Calculations on Ni2PtSi4 (Pnma) with r2SCAN yield a theoretical density of 7.32 g/cm3, an E_hull (compound itself excluded from the hull) of 157 meV/atom, an atomisation energy per atom of 5.14 eV per atom and a N(E_F) of 0.34 per eV per atom.
With r2SCAN, we obtain for Nb3Mo7 (P4/mmm) a bulk modulus of 243 GPa.
Calculations on Sr₂₃ZnNi₂₄O₇₂ (#8) with r²SCAN+U yield a volume per atom of 12 Å^3/atom.
Calculations on MoIr₃ (#221) with r2SCAN yield a volume per atom of 14 Å^3/atom. When MoIr3 (P63/mmc) is measured, the volume is 14.29 Å³/atom (diffraction).
Calculations on H at an interstitial site in orthorhombic lanthanum yttriate with the study of a defect (r²SCAN, against HSE06's band edges) yield an E_f(defect) at E_F = (E_V + E_C)/2 for the most favorable chemical potentials of 1.19 eV.
Calculations on TaCuSi (#62) with r2SCAN yield a net spin moment of 0.0 Bohr magnetons per atom.
Calculations on a (100)-oriented surface of MgC₂₀N₂F₂₈ (#2) with r²SCAN+rVV10 yield a surface energy σ of 0.1 J/m^2.
With r2SCAN, we obtain for V₂As₄O₁₅ (#4) a bulk modulus of 36 GPa.
Calculations on TiSe₅ (#63) with r²SCAN+D4 yield a bulk modulus of 30 GPa.
Calculations on Sr₇PbNb₁₆O₃₂ (#8) with r²SCANh yield a computed SOC-corrected band gap of 0.96 eV and a theoretical density of 6.27 g/cm3.
Calculations on ThHf₃N₅ (#63) with r2SCAN yield a bulk modulus of 235 GPa.
Calculations on Mg at an interstitial site in platinous sulfide (PtS) (#84) with the study of a defect (r²SCAN, against HSE06's band edges) yield an E_f(defect) at E_F = (E_V + E_C)/2 for the most favorable chemical potentials of 2.19 eV and an interstitial E_f at E_F = E_g/2 (elemental chemical potential) of -0.20 eV.
Calculations on shortite Na₂Ca₂(CO₃)₃ with r2SCAN yield a volume per atom of 12 Å^3/atom. As measured, Na2Ca2(CO3)3 (Amm2) has a volume of 12.26 Å³/atom (293 K, diffraction).
Calculations on a (011)-oriented surface of YZrO₃ (#5) with r2SCAN yield a surface energy σ of 0.9 J/m^2.
With r²SCAN+rVV10, we obtain for Ag₂SnTe₂Se (#36) a volume per atom of 31 Å^3/atom.
Calculations on N2S3O (Cc) with r²SCAN+rVV10 yield a G-modulus of 6 GPa and a modulus of elasticity of 15 GPa.
With r2SCAN, we obtain for a neutral S vacancy in Cu₂ZnGeTe₂S₂ (#5) (S-rich) an E_f of 2.3 eV.
Calculations on the (10-10) surface of BaAg5 (P6/mmm) with RPBE (remark: on the BaAg side of (10−10), next to Ag and Ba) yield an activation barrier E_a for N₂(ads) dissociation calculated with the RPBE functional of 3.66 eV, a RPBE activation energy for N₂ dissociation from the gas phase of 3.57 eV, a DFT-RPBE energy of side-by-side N₂ dissociation products of 3.33 eV and a RPBE transition-state energy for N₂ dissociation of 3.568 eV.
Calculations on TiNb₄In (#65) with PBEsol yield a theoretical density of 8.36 g/cm3, an E_hull (compound itself excluded from the hull) of 3 meV/atom and a N(E_F) of 0.80 per eV per atom.
Calculations on ordered Cd₀.₇₅Zn₀.₂₅S (#215) with HSE06 yield a computed bandgap of 2.4 eV.
With r²SCAN, against HSE06's band edges, we obtain for Si on Se's site in Al2GeSe (I-42d) a donor depth below E_c of 1.62 eV and an energy separation between the deepest defect level and the nearest band edge of 0.85 eV.
With HSE06, we obtain for Cd2Sb2O7 (Imma) a computed min. direct gap of 2.58 eV, a computed SOC-corrected band gap of 2.58 eV, a theoretical density of 7.06 g/cm3 and an E_hull (compound itself excluded from the hull) of 11 meV/atom.
Calculations on interstitial O in Pt7Au (Fm-3m) with r2SCAN yield a binding energy E_b of one inserted O atom of -1.07 eV, a relaxation volume Ω_rel of an interstitial oxygen atom of 13.2 Å3 and a Δμ_tot of the cell upon incorporation of a single O atom of 0.00 μ_B.
Calculations on Sr3CuAu2 (Pnma) with r²SCAN+rVV10 yield a net spin moment of 0.0 Bohr magnetons per atom.
Calculations on a (0001)-oriented surface of ilmenite cadmium metatitanate (#148) with HSE06, as a correction to r²SCAN (remark: about 1.3 eV more on a face of like energy) yield an electron affinity (EA) from the HSE06 hybrid functional of 1.81 eV and an ionization energy of the lowest-energy surface (HSE06) of 6.47 eV.
With r2SCAN, we obtain for Zr₂Sb₂H (#115) a theoretical density of 7.34 g/cm3, an E_hull (compound itself excluded from the hull) of 127 meV/atom, an atomisation energy per atom of 4.41 eV per atom and a N(E_F) of 0.33 per eV per atom.
With r²SCAN+rVV10, we obtain for GdRuIn₅ (#123) a net spin moment of 0.0 Bohr magnetons per atom.
Calculations on MgCu7Al5 (Imm2) with r2SCAN yield a spin polarization of the current (negative for minority spin) of 0.00 %, an ω_p,min over all directions of 3.52 eV, an ω_p (maximum over directions) of 4.87 eV, a ρλ of 20.8 10⁻¹⁶ Ω m², a ρλ along the best axis of 15.0 10⁻¹⁶ Ω m² and a ρ_0λ along the worst transport axis of 27.6 10⁻¹⁶ Ω m².
Calculations on HfTi₄N₆ (#63) with HSE06 yield a computed bandgap of 0.0 eV.
Calculations on Th8MgC5 (C2/m) with r2SCAN yield a volume per atom of 23 Å^3/atom.
With r²SCAN+rVV10, we obtain for a (010)-oriented surface of ZrAsS (#71) a work function Φ of 4.9 eV.
Calculations on the (001) surface of W11Al4 (P42/mnm) with r2SCAN yield a surface energy σ of 2.8 J/m^2.